Task: estimate the vdW-DF-C09 result for the TiZrO₄ (100) surface (No. 31) (5.8 Å thick film).
Answer: ionization energy 7.4 eV

Q: What does PET-OMat-S (machine-learned potential) give for the (11-20) surface of SnSi3 (P3m1) (6.0 Å film, hydrogen-capped)?
A: The surface energy relative to the bulk and H2 molecules is 0.051 J/m².

Q: What does PBE give for the TaZrCN (112̄0) surface (No. 156) (7.9 Å thick film)?
A: The work function is 3.7 eV.

Task: estimate the PBE result for the B1 ScN (110) surface (9.6 Å thick film).
Answer: mean distance to the nearest neighbour 2.120 Å, distance between the film's outermost nuclei 7.746 Å and shortest distance between two atoms 2.094 Å

Task: estimate the LDA result for Al2AsPO8 (I-4).
Answer: mean electron mass 0.75 m_e

Q: What does PBE give for RbBSe₃ (No. 14) (remark: doubtful: it includes the strain energy of another functional's geometry)?
A: The energy of formation is -0.5 eV/atom.

Q: What does PBE+D3(BJ) give for a nanosheet of Ge₂CO₂ (No. 119) (1-layer)?
A: The mean distance to the nearest neighbour is 1.856 Å, the height between the outermost atoms is 4.239 Å and the lattice constant a is 3.124 Å.

Task: estimate the PBEsol result for AlGaSb₂ (No. 8).
Answer: calculated band gap 0.6 eV

Q: What does PBEsol give for the WP₂ (100) surface (No. 12) (14.8 Å thick film)?
A: The surface energy is 1.8 J/m2.

Task: estimate the LDA result for Zr₂HfSiO₈ (No. 82).
Answer: calculated widest gap near the Fermi level 4.010 eV and calculated gap between filled and empty levels 4.010 eV

Task: estimate the EAM (force field) result for B11 AgZr (remark: doubtful: it relaxed to a cell whose proportions differ from the given one's by over 8%).
Answer: volume 20 Å³/atom
In the lab, AgZr (P4/nmm) shows a volume of 19.85 Å³/atom (diffraction).

Q: What does r2SCAN give for the InCa₂ (010) surface (No. 62) (5.3 Å thick film)?
A: The work function is 2.8 eV.

Q: What does PBEsol give for the (10-10) surface of AgZn2 (P63/mmc) (8.8 Å film)?
A: The density of states within about 0.2 eV of the Fermi level is 0.386 states/eV per atom.

Task: estimate the PET-OMat-S (machine-learned potential) result for In replacing Sn in SnTiPb₂O₆ (No. 99) (1/4 substitution).
Answer: substitution energy 0.7 eV

Q: What does PBE+D3(BJ) give for Te replacing As in Al₂AsSb (No. 156) (1/9 substitution) (remark: doubtful)?
A: The net spin moment of the cell is 0.000 μB and the largest spin moment on one atom is 0.000 μB.

Task: estimate the r2SCANh result for the zinc-blende SiGe (110) surface (No. 216) (9.9 Å film with H-terminated surfaces).
Answer: calculated band gap 1.8 eV
Experiment gives Si0.5Ge0.5 (alloy, amorphous) an optical gap of 1.43 eV (film, hydrogenated a-Si,Ge:H, about 50 at.% Ge, magnetron sputtered, Tauc plot).

Q: What does MACE-MPA-0 (machine-learned potential) give for Pt3NiSi4 (Pmc21)?
A: The energy of formation is -0.6 eV/atom.

Task: estimate the r2SCAN result for N replacing P (site 3 of 3) in Ga₃BP₃Sb (No. 25) (1/12 substitution).
Answer: density of states within about 0.4 eV of the Fermi level 0.178 states/eV per atom

Task: estimate the PBEsol result for the SnGeO₄ (100) surface (No. 119) (5.9 Å thick film).
Answer: electron affinity 5.0 eV

Task: estimate the CHGNet 0.3.0 (machine-learned potential) result for V₂ScKCs₂O₈ (No. 156).
Answer: bulk modulus 46 GPa

Task: estimate the PBE+D3(BJ) result for a neutral Se-on-Pt antisite (site 1 of 3) in Pt₂Se₃Te (No. 164) (36-atom simulation cell, with respect to the elemental phases).
Answer: defect formation energy 1.5 eV

Q: What does PBE give for the (100) surface of PtGe2 (Pnnm) (14.6 Å film)?
A: The density of states within about 0.2 eV of the Fermi level is 0.435 states/eV per atom.

Task: estimate the B3LYP result for the TiGeO₄ (100) surface (No. 65) (6.4 Å thick film).
Answer: electron affinity 4.5 eV

Q: What does PBEsol give for Zn₃SiGe₂N₆ (No. 12)?
A: The shear modulus (Hill average) is 107.8 GPa, the Young's modulus (Hill average) is 278.9 GPa, the highest zone-centre vibration of the computed cell is 659.5 cm⁻¹, the energy of mixing from ZnSiN2 and ZnGeN2 in the R-3m structure is 9.882 meV/atom, the Poisson's ratio (Hill average) is 0.293 and the longitudinal speed of sound in a polycrystal is 7.350 km/s.